Calculated properties

When the (11-20) Al1 B1 N2 surface (space group P3m1) (slab thickness = 7.1 Å) is calculated with DFT (LDA), the calculated lowest direct band-gap energy E_dir is 2.553 eV.
When Mo1 Se1 Te1 (space group R3m) is calculated with DFT (LDA), the mh* (harmonic average over directions) is 0.909 m0.
When neutral V_Se in ordered CdTe0.5Se0.5 (space group P-4m2) (32-atom cell, chemical potentials of the pure elements) is calculated with DFT (r2SCAN), the formation enthalpy is 3.0 eV.
We ran PET-MAD-S 1.6 (machine-learned potential) on As3 Ga4 In2 N3 (space group Cm) and found that its bulk modulus is 65 GPa.
We ran HSE06@PBE on Al1 O4 P1 (space group I-4) and found that its calculated bandgap is 7.6 eV. When Al1 O4 P1 (phase not stated) is measured, the optical gap is 8.1 eV.
When a 2D sheet of Ga7 In1 S3 Se5 is calculated with DFT (PBE), the mh* (harmonic average over directions) is 2.872 m0 and the alloy formation energy referenced to the corresponding In8Se5S3 and Ga8Se5S3 sheets is 8.692 meV per atom.
We ran PBE+D3(BJ) on S1 Sn1 Te1 (space group P3m1) and found that its a-axis length is 3.865 Å, its c-axis lattice parameter is 12.09 Å, its mass density is 5.913 g/cc, its avg. NN distance rNN is 2.739 Å and its average spacing between adjacent layers is 6.044 Å.
When In_Hg in Ag1 Cu1 Hg1 I4 (space group P222) (1 out of 4) is calculated with DFT (PBEsol) (remark: doubtful), the cell spin magnetic moment is 0.499 μ_B and the largest atomic spin magnetic moment is 0.115 μ_B.
When the (110) In1 Sb1 surface (slab thickness = 7.0 Å) is calculated with DFT (PBE), the ionization potential (IP) is 4.6 eV. Experimentally, it has an ionisation energy of 4.77 eV (single crystal, (110) face, photoelectric threshold).
When the (10-10) surface of MnPdTe2 (space group P-3m1) (14.3 Å film) is calculated with DFT (PBEsol), the surface energy γ is 0.6 J m-2.
When S1 Sb4 Se1 Te4 (space group Pm) is calculated with PET-OMat-S+D3(BJ) (machine-learned potential), the bulk modulus is 33 GPa.
We ran DFT (r2SCAN) on Al1 Bi2 Ga1 Sb4 (space group I-42m) and found that its ΔHf is 0.1 eV per atom.
When ordered Si1.5Ge0.5C (space group Imm2) is calculated with DFT (PBEsol), the D(E) averaged from about 0.2 eV below to about 0.2 eV above EF is 0.136 states/eV per atom.
We ran DFT (PBE) on P_S (site 2 of 2) in Bi1 Nb2 S4 Sb1 (space group P-3m1) (1 out of 16) (remark: doubtful) and found that its D(E) averaged from about 0.4 eV below to about 0.4 eV above EF is 0.306 states/eV per atom.
We ran rev-vdW-DF2 on C2 Co1 N2 S2 (space group C2/m) and found that its largest atomic spin magnetic moment is 0.773 μ_B. Experiment gives it an ordered moment of 3.02 μB (for Co, at 1.5 K, by neutron diffraction, on a powder).
We ran DFT (PBE) on Ge1 Pt3 Si1 (space group Cmcm) and found that its mass density is 14.20 g/cc, its avg. NN distance rNN is 2.514 Å, its a-axis length is 3.523 Å, its b is 12.08 Å, its c-axis lattice parameter is 7.541 Å and its Ge–neighbour distance averaged over the 7 closest atoms is 2.659 Å.
When the (110) ordered CoGa0.5Al0.5 surface (space group P4/mmm) (slab thickness = 6.1 Å) is calculated with DFT (PBE), the avg. NN distance rNN is 2.454 Å, the slab thickness between the outermost nuclei is 4.480 Å and the shortest interatomic distance d_min is 2.412 Å.
When a 2D sheet of ordered In0.5Ga0.5Se (space group P63mc) (number of layers: 2) is calculated with DFT (LDA), the energy of cleavage is 0.2 J m-2.
When Al2 As2 Ga2 P1 Sb1 (space group Cm) is calculated with DFT (PBE), the mh* (harmonic average over directions) is 0.172 m0.
We ran MACE-MPA-0 (machine-learned potential) on neutral V_O (site 2 of 4) in Li3 O16 Ti8 (space group P-4m2) (27-atom cell, chemical potentials of the pure elements) and found that its formation enthalpy is 5.4 eV.
When a 2D sheet of Al1 Cl3 (space group C2/m) (number of layers: 2) is calculated with PET-MAD-S 1.6+D3(BJ) (machine-learned potential), the energy of cleavage is 0.2 J m-2.
We ran PET-OMat-S (machine-learned potential) on the (100) facet of argutite (GeO2) (slab thickness = 11.1 Å) and found that its surface energy γ is 0.8 J m-2.
When a 2D sheet of bulk Janus 3R-MoSSe (1-layer-thick film) is calculated with MACE-MPA-0+D3(BJ) (machine-learned potential), the energy of cleavage is 0.5 J m-2.
When ordered In0.75Al0.25N (space group Cm) is calculated with PBE0, the calculated maximum gap around the Fermi energy is 2.135 eV and the calculated energy of the lowest unoccupied state relative to the highest occupied state is 2.135 eV.
We ran MACE-MPA-0 (machine-learned potential) on Ta4V (space group Fmmm) and found that its volume is 17 Å3/atom.
We ran PBE+D3(BJ) on a 2D sheet of Mo2 S2 Se4 W1 (space group Cm) (number of layers: 2) (remark: doubtful) and found that its electron affinity (EA) is 3.9 eV.
We ran DFT (PBEsol) on Ni1 Pt1 V1 (space group Pmmm) and found that its calculated bandgap is 0.0 eV.
We ran DFT (PBEsol) on Hf2 O6 Sn1 (space group C222) and found that its ΔHf is -2.6 eV per atom.
We ran r2SCAN+D4 on a neutral Te vacancy (3-fold site) in a sheet of Bi2Te3 (35-atom cell) and found that its ionization potential (IP) is 5.1 eV.
We ran LAK on the (11-20) Bi1 Sb1 surface (space group R3m) (slab thickness = 6.7 Å) and found that its calculated bandgap is 0.3 eV.
We ran PW91 on C1 N2 V2 Zr1 (space group P3m1) and found that its D(E) averaged from about 0.2 eV below to about 0.2 eV above EF is 0.611 states/eV per atom.
We ran MACE-MPA-0 (machine-learned potential) on neutral V_Ga in Al2 As2 Ga1 P1 (space group Imm2) (30-atom cell, chemical potentials of the pure elements) and found that its formation enthalpy is 3.3 eV.